ordered Hf₂.₅Zr₀.₅C [C2/m, No. 12]; DFT-HSE06; volume: 18.5 Å³ per atom
MgZn₃Se₂Te₂ [P3m1, No. 156], (0001) biaxial strain, ε = -3.6%; vdW-DF2; volume: 28.2 Å³ per atom
Cs₂PbClI₃Br₂ [Fmm2, No. 42]; r²SCAN+rVV10; volume: 39.6 Å³ per atom
K₃AgTe [P6₃/m, No. 176]; SevenNet-l3i5 (machine-learned potential); volume: 40.1 Å³ per atom
LuFeO₃ [R-3c, No. 167]; DFT-r2SCAN; volume: 11.1 Å³ per atom; vs experiment: LuFeO3 (Pnma): volume = 10.94 Å³/atom (diffraction)
La₂CaTiO₆ [R-3, No. 148]; DFT-PBEsol; volume: 13.4 Å³ per atom
Co₂HfSi₂ [I4/mmm, No. 139], (100) biaxial strain, ε = +1.5%; DFT-PBEsol; volume: 13.2 Å³ per atom
MgCd3O4 [P-43m], -0.75% uniaxial strain along [110]; DFT-HSE06; volume: 15.0 Å³ per atom
MgLi₂SiTe₄ [I-42m, No. 121], -2% uniaxial deformation along [100]; MACE-MPA-0 (machine-learned potential); volume: 30.7 Å³ per atom
Zr₂RuVN₄ [P3m1, No. 156]; MACE-MPA-0 (machine-learned potential); volume: 11.5 Å³ per atom
Y₄Rh₃Pd [P4/mmm, No. 123]; HISS; volume: 20.2 Å³ per atom
TiAlO₃ [R-3, No. 148], (0001) biaxial strain, ε = +0.5%; r²SCAN+D3(BJ)-ATM; volume: 9.5 Å³ per atom